Simulation summary

1. ottemannite Sn$_2$S$_3$ (Pnma, No. 62), +1% (010) biaxial strain: rVV10 (remark: without LO-TO splitting) maximum zone-center phonon frequency (no LO-TO splitting) 292 cm⁻¹
2. SnZnSeTe (R3m, No. 160): LDA density of states within about 0.2 eV of the Fermi energy 0.157 states/eV per atom, ⟨v$_F$⟩ 6.441 10⁵ m/s, second-order elastic constant C$_{11}$ 56.28 GPa, second-order elastic constant C$_{12}$ 38.53 GPa, second-order elastic constant C$_{13}$ 6.34 GPa, second-order elastic constant C$_{33}$ 12.82 GPa
3. FeCoB$_2$ (iron cobalt boride) (P2$_1$/m, No. 11), ε_[001] = +4.5%, uniaxial: PBE magnetic moment per atom 0.29 μB per atom
4. Pt-In-Sn compound PtInSn (Pmmn, No. 59): PET-OMat-S (machine-learned potential) formation energy from the elements -0.49 eV atom⁻¹
5. rock-salt CaS (Fm-3m): revPBE mean atomic volume 23.9 Å3/atom; vs experiment: volume 23.03 Å³/atom (diffraction)
6. BeSO4 (I-4): r2SCAN bulk modulus 36 GPa
7. Ag-Cu-Ga-Sn compound Ag$_5$CuGaSn (Pmm2, No. 25), ε_[100] = -0.75%, uniaxial: CHGNet 0.3.0 (machine-learned potential) mean atomic volume 17.8 Å3/atom
8. BiCuSeO (P4/nmm, No. 129), ε_[100] = -1.6%, uniaxial: PBE computed electronic band gap 0.29 eV; vs experiment: unstrained BiCuSeO (ZrSiCuAs type, P4/nmm): band gap 0.82 eV
9. Sc$_2$Ge$_3$S$_6$ (R3m, No. 160): LDA mean atomic volume 19.1 Å3/atom
10. Y-Ni-Ga-Al compound Y$_2$Ni$_8$GaAl (Cmmm, No. 65), -0.5% (010) biaxial strain: optB88-vdW density of states within about 0.4 eV of the Fermi energy 0.638 states/eV per atom
11. theta-Al$_2$O$_3$, +0.8% (001) biaxial strain: CHGNet 0.3.0 (machine-learned potential) ΔE vs. the undeformed cell 1.050 meV atom⁻¹, mean biaxial stress (tension positive) 2.226 GPa
12. cubic BaSnO$_3$: PBE+SOC (remark: doubtful) harmonic mean of the directional hole effective masses 0.983 mₑ